Computed values

At the DFT-r2SCAN level, Fe2CoB2 [Cmmm] shows a largest atomic moment of 2.42 μB, a magnetisation of 1.73 T, a size of the spin polarisation at Fermi level of 47 % and a lead of parallel spins over the best other order of 10 meV per magnetic atom.

At the TASK level, Cd3Ga2Ge3O12 garnet shows a computed excess of the least direct gap over the band gap in TASK of 0.03 eV.

At the DFT-r2SCAN level, Cs2SnSe3 [C2/m, #12] shows a volume of 41 Å³ per atom. Experiment gives it a volume of 41.20 Å³/atom (diffraction).

According to DFT-r2SCAN, the (010) face of La3As2Se [Immm, #71] has a work function of 2.7 eV.

At the DFT-HSE06 level, TlYTe4 [P4/nbm, #125] shows a lattice thermal conductivity along a at 300 K by the Boltzmann equation in HSE06 of 0.75 W/(m K), a lattice thermal conductivity along b at 300 K by the Boltzmann equation in HSE06 of 0.75 W/(m K), a lattice thermal conductivity along c at 300 K by the Boltzmann equation in HSE06 of 0.22 W/(m K), a free path beyond which half of the heat is carried at 300 K by the Boltzmann equation in HSE06 of 5.7 nm, a mean lattice thermal conductivity with one isotope of each element at 300 K by the Boltzmann equation in HSE06 of 0.58 W/(m K) and a share of the heat-carrying phonons' scattering that is by four-phonon collisions at 300 K by the Boltzmann equation in HSE06 of 18.8 %.

According to Meep, on r2SCAN, CrNiAs [P-62m, #189] has a contrast of the mask's dense lines of 95.7 % and a mask's difference in best focus between two pitches of 6.3 nm.

At the Boltzmann transport at a constant relaxation time (r2SCAN's bands fitted to HSE06's, with spin-orbit coupling) level, PbSb2Te4 [R-3m] (temperature: 600, bands: hse06, doping: 20) shows a Seebeck coefficient with 10²⁰ electrons per cm³ at 600 K from the bands alone of -87 μV/K, a conductivity mass with 10²⁰ electrons per cm³ at 600 K of 0.28 mₑ, a complexity factor with 10²⁰ electrons per cm³ at 600 K of 1.3, a peak power factor with electrons at 600 K for 10 fs of 46.0 μW/(cm K²), a peak power factor with electrons at 600 K for 10 fs along the best axis of 64.9 μW/(cm K²) and a ratio of the best axis's peak power factor with electrons at 600 K to the worst axis's at that doping of 1.6.

At the the Boltzmann equation for a metal (r2SCAN, scaled by Ziman's formula, with PBEsol's spin-orbit correction) level, Zr2Be2Hg [P4/mbm] shows a phonon-limited resistivity at 77 K by Ziman's formula in r2SCAN, with any correction for spin-orbit coupling of 7.90 μΩ cm.